Simulation summary

In experiments on Ge2N2O (phase not stated), the refractive index is 1.8 (film, GeO2 layer nitrided by long ammonia anneal). Ge2N2O in Cmc21 (+1% uniaxial strain along [010]) was studied in DFT (r2SCAN), where its lowest optical phonon at the zone centre (negative if imaginary) equals 143.9 cm⁻¹, its mean electronic relative permittivity equals 3.829 and its long-wavelength refractive index (mean over directions) equals 1.957. In2CuGa3O6 in C2/m was studied in DFT (r2SCAN), where its mean distance from Cu to its 2 nearest neighbours equals 2.021 Å and its mean distance from In to its 2 nearest neighbours equals 2.227 Å. Within DFT-PBEsol, trigonal Ba$_{2}$SrTi$_{3}$O$_{9}$ (barium strontium titanium oxide) in P3m1, #156 is found to have a shear modulus (Hill average) of 60.45 GPa, a Young's modulus (Hill average) of 157.5 GPa, an elastic constant C11 of 279.6 GPa, an elastic constant C12 of 87.70 GPa and an elastic constant C13 of 52.71 GPa. Within hybrid DFT (HSE06), tetragonal La$_{6}$MnZnN$_{2}$ (lanthanum manganese zinc nitride) in I4/mmm, #139 is found to have a net magnetic moment of 0.2 μB/atom. Within DFT (r2SCAN), monoclinic K$_{3}$Rh$_{3}$TeSe$_{5}$ in Cm, #8 is found to have a formation energy of -0.8 eV/atom. Within DFT (r2SCAN), SrLa2AlN in P4/mmm is found to have a formation energy of -0.8 eV/atom. Within DFT (LDA), rhombohedral Sc$_{2}$TiN$_{2}$ (scandium titanium nitride) in R$\bar{3}$m, #166 is found to have a theoretical band gap of 0.0 eV. tetragonal LuCoSi (lutetium cobalt silicide) in P4/nmm, #129 was studied in DFT (r2SCAN) (remark: without LO-TO splitting), where its highest zone-center phonon frequency equals 374 cm-1. Experiment gives unstrained LiO (P63/mmc) an optical gap of 3.0 eV (powder, 295 K, UV/Vis diffuse reflectance). hexagonal LiO (lithium oxide) in P$\bar{6}$2m, #189 (ε_[1$\bar{1}$00] = +1%, uniaxial) was studied in hybrid DFT (HSE06), where its theoretical smallest direct gap equals 5.100 eV. Within DFT (r2SCAN), rhombohedral CaBi$_{2}$SnO$_{6}$ (calcium bismuth tin oxide) in R3, #146 is found to have a lowest optical phonon at the zone centre (negative if imaginary) of 73.66 cm⁻¹, a mean electronic relative permittivity of 5.036, a long-wavelength refractive index (mean over directions) of 2.244 and a birefringence (extraordinary less ordinary index) of -0.060. Within SevenNet-l3i5 (machine-learned potential), KCuF2 in R-3m is found to have a bulk modulus of 22 GPa. RbK3Br4F4 in Amm2 was studied in DFT-PBEsol, where its hole mass (harmonic mean over directions) equals 1.936 m_e, its shear modulus (Hill average) equals 7.57 GPa, its Young's modulus (Hill average) equals 20.43 GPa, its highest zone-centre vibration of the computed cell equals 306.2 cm⁻¹, its energy of mixing from KBrF and RbBrF in the I4/mmm structure equals 3.445 meV/atom and its Poisson's ratio (Hill average) equals 0.350. AlB2-type ZrB$_{2}$ was studied in hybrid DFT (HSE06), where its density of states within about 0.2 eV of the Fermi level equals 0.082 states/eV per atom. Within hybrid DFT (HSE06), orthorhombic Na$_{4}$CuI$_{5}$ (sodium copper iodide) in Immm, #71 is found to have a lowest optical phonon at the zone centre (negative if imaginary) of -79.66 cm⁻¹. ZrNi6Al in P4/mmm (at 4 GPa) was studied in WC, where its density of states within about 0.2 eV of the Fermi level equals 0.733 states/eV per atom. monoclinic AlBN$_{2}$ in Pm, #6 ((100) plane strained biaxially by -0.75%) was studied in DFT (LDA), where its volume equals 9 Å³/atom. Within MS-B86bl, hexagonal Hf$_{2}$S (hafnium sulfide) in P6$_{3}$/mmc, #194 ((0001) plane strained biaxially by +1.5%) is found to have a density of states within about 0.2 eV of the Fermi level of 0.391 states/eV per atom, an energy relative to the unstrained cell of 5.716 meV/atom and a mean in-plane stress, positive in tension of 3.370 GPa. Within DFT (r2SCAN), Sr3V2O6 in I4/mmm is found to have a density of states within about 0.4 eV of the Fermi level of 0.364 states/eV per atom, a spin polarisation near the Fermi level of 81.33 % and a largest spin moment on one atom of 1.435 μB. Zn3CdSn8 in Pm-3m was studied in DFT (r2SCAN), where its volume equals 26 Å³/atom. Within DFT (LDA), Te2Se in R3m is found to have a volume of 29 Å³/atom. Within DFT (LDA), orthorhombic Ti-Sn-Pb compound Ti$_{6}$SnPb in Amm2, #38 (remark: doubtful: it includes the strain energy of another functional's geometry) is found to have an energy of mixing from Ti3Sn and Ti3Pb in the Cmcm structure of 1.517 meV/atom. Within hybrid DFT (HSE06), BaHfP2 in R-3m (remark: without LO-TO splitting) is found to have a highest zone-center phonon frequency of 322 cm-1. RhPt3 in Pm-3m was studied in DFT (LDA) (remark: without LO-TO splitting), where its highest zone-center phonon frequency equals 215 cm-1. Within DFT-PBEsol, trigonal Rh-Pd compound RhPd in P$\bar{3}$m1, #164 is found to have a volume of 14 Å³/atom. Within r2SCAN+D3(BJ)-ATM, orthorhombic Ag$_{2}$GeS$_{2}$Se in Cmc2$_{1}$, #36 is found to have a mean electron effective mass of 0.14 m_e. Within hybrid DFT (HSE06), GeSiO4 in C2221 is found to have a theoretical band gap of 6.4 eV. Within DFT (LDA), Cs2AgIrCl6 in Fm-3m is found to have a theoretical smallest direct gap of 0.398 eV. Within r2SCAN+SOC, tetragonal Mg-Ir-Cu compound Mg$_{4}$IrCu in I422, #97 is found to have a density of states within about 0.2 eV of the Fermi level of 0.206 states/eV per atom. tetragonal GaBP$_{2}$ in P$\bar{4}$m2, #115 ((110) plane strained biaxially by +1.2%) was studied in rSCAN, where its theoretical smallest direct gap equals 0.980 eV. orthorhombic BaSr$_{2}$FeO$_{5}$ (barium strontium iron oxide) in Immm, #71 was studied in DFT-PBEsol (remark: doubtful), where its bulk modulus equals 112 GPa. Within PBEsol+D3(BJ), triclinic BiSe$_{2}$ (bismuth selenide) in P$\bar{1}$, #2 is found to have a theoretical band gap of 0.3 eV. Within DFT (LDA), rhombohedral Pb$_{5}$SSe$_{2}$Te$_{2}$ in R3m, #160 is found to have a formation energy of -0.5 eV/atom.